DFT results

AM05 predicts that ZnCuAgBa in R3m, rhombohedral has a density of states within about 0.2 eV of the Fermi level of 0.520 states/eV per atom.
CAM-B3LYP+SOC predicts that Y2Sc2AlN5 in R3m (-1% uniaxial strain along [1-100]) has a calculated band gap of 3.93 eV.
r2SCAN gives Zr4B2TeSe in P-6m2, hexagonal (at the lattice parameters of Zr4C2TeSe) a density of states within about 0.2 eV of the Fermi level of 0.458 states/eV per atom.
optB88-vdW gives ZnPdPtZr in I-4m2, tetragonal a volume of 16.5 Å³/atom.
PBEsol gives scheelite NbLuO4 in I41/a, tetragonal ((001) biaxial strain, ε = +0.5%) a lowest optical phonon at the zone centre (negative if imaginary) of 102.2 cm⁻¹, a mean electronic relative permittivity of 5.029, a long-wavelength refractive index (mean over directions) of 2.243 and a birefringence (extraordinary less ordinary index) of -0.084.
DSH predicts that rhombohedral FeBiO3 in R3c, rhombohedral ((10-10) biaxial strain, ε = -1%) has a net magnetic moment of 0.00 μB/atom. Measurements on FeBiO3 (perovskite) find a saturation moment per atom of 0.01 μB (in a saturating field, 5 K, weak ferromagnetism of canted antiferromagnet, epitaxial film, SQUID magnetometry).
PET-MAD-S 1.6 (machine-learned potential) gives Cd2AsP3 in C2, monoclinic a volume of 23.3 Å³/atom.
r2SCAN predicts that TlLi2I3 in P-4m2, tetragonal (at p = 2 GPa) has a lowest optical phonon at the zone centre (negative if imaginary) of 26.33 cm⁻¹, a mean electronic relative permittivity of 4.218, a long-wavelength refractive index (mean over directions) of 2.054 and a birefringence (extraordinary less ordinary index) of -0.077.
MACE-MPA-0+D3(BJ) (machine-learned potential) gives BaS2 in Immm a volume of 30.5 Å³/atom. As measured, BaS2 (C2/c) has a volume of 29.04 Å³/atom (diffraction).
r2SCAN predicts that ZnPd4La in Cmmm, orthorhombic has a longest distance from Zn to its first shell of neighbours of 2.644 Å.
PET-MAD-S 1.6 (machine-learned potential) predicts that ZnAu in Pmma, orthorhombic (remark: doubtful) has a highest zone-centre vibration of the computed cell of 170.5 cm⁻¹.
PET-OMat-S (machine-learned potential) gives W2Cr in C2/m, monoclinic (at the lattice parameters of VW2) a lowest optical phonon at the zone centre (negative if imaginary) of 117.5 cm⁻¹.
r2SCAN predicts that Ti3Mo2Zn in Cmmm has a lattice constant a of 4.446 Å, a lattice constant b of 12.97 Å, a lattice constant c of 3.239 Å, a density of 7.126 g/cm³ and a mean distance to the nearest neighbour of 2.674 Å.
PET-OMat-S+D3(BJ) (machine-learned potential) predicts that CsBrF6 in R-3m, rhombohedral (+2.25% biaxial strain parallel to (11-20), zero out-of-plane strain) has a lowest optical phonon at the zone centre (negative if imaginary) of -35.02 cm⁻¹.
GFN1-xTB (tight binding) gives WMo2S5Te in P3m1 (-0.5% biaxial strain in the (0001) plane) (remark: doubtful: it relaxed to a cell whose proportions differ from the given one's by over 8%) a volume of 17.2 Å³/atom.
GFN1-xTB (tight binding) predicts that GeSi3 in P-4m2 (+1.5% biaxial strain in the (001) plane) has an energy relative to the unstrained cell of 3.809 meV/atom and a mean in-plane stress, positive in tension of 1.772 GPa.